Calculated properties

PET-OMat-S+D3(BJ) (machine-learned potential) run on InAlGa2As2Bi2 in Pm, #6, +1.2% [001]/[010] shear strain finished: energy relative to the unstrained cell = 0.257 meV/atom, shear stress = 0.256 GPa
PET-OMAD-S+D3(BJ) (machine-learned potential) run on Al2SeS in R3m, #160, biaxially strained by +2.4% in the (0001) plane finished: volume = 22.5 Å³/atom
DFT (PBE) run on ScGa3N4 in P-6m2, at 3 GPa finished: calculated smallest direct gap = 1.049 eV
PBE+D3(BJ) run on AgCaAs in P-62m, #189, biaxially strained by -0.8% in the (0001) plane (remark: without LO-TO splitting) finished: highest zone-center phonon = 248 cm-1
DFT (r2SCAN) run on VZnCsO4 in Pna21, #33 finished: largest spin moment on one atom = 0.000 μB
DFT (PBE) run on InGaAlN3 in Cm, -2.4% biaxial strain in the (010) plane finished: electron effective mass = 0.17 m_e
optB88-vdW run on PdTi in R-3m, #166 finished: volume = 15.8 Å³/atom [observed: PdTi (Pm-3m): volume = 16.08 Å³/atom (diffraction)]
WC run on CaIrO3-type NiNaF3 (remark: doubtful: it includes the strain energy of another functional's geometry) finished: formation energy = -2.08 eV/atom
DFT (r2SCAN) run on InLa2 in P63/mmc, #194, biaxially strained by +2% in the (0001) plane finished: lattice constant a = 5.750 Å, lattice constant c = 7.079 Å, density = 6.433 g/cm³, mean distance to the nearest neighbour = 3.393 Å, shortest distance from In to its first shell of neighbours = 3.320 Å, longest distance from In to its first shell of neighbours = 3.762 Å [observed: unstrained InLa2 (P63/mmc): a = 5.636, c = 7.065 Å (powder)]
MACE-MPA-0 (machine-learned potential) run on Ga2STe2, nanosheet (remark: without LO-TO splitting) finished: highest zone-center phonon = 251 cm-1
PBE+D3(BJ) run on Hf4S2Se3Te3 in P3m1, #156, -1% uniaxial strain parallel to [1-100] finished: volume = 25.1 Å³/atom
MACE-MPA-0 (machine-learned potential) run on NbHf2O6 in P-3m1, #164 finished: shear modulus (Hill average) = 101.2 GPa, Young's modulus (Hill average) = 269.9 GPa, elastic constant C11 = 413.9 GPa, elastic constant C12 = 180.4 GPa, elastic constant C13 = 234.0 GPa, elastic constant C33 = 324.9 GPa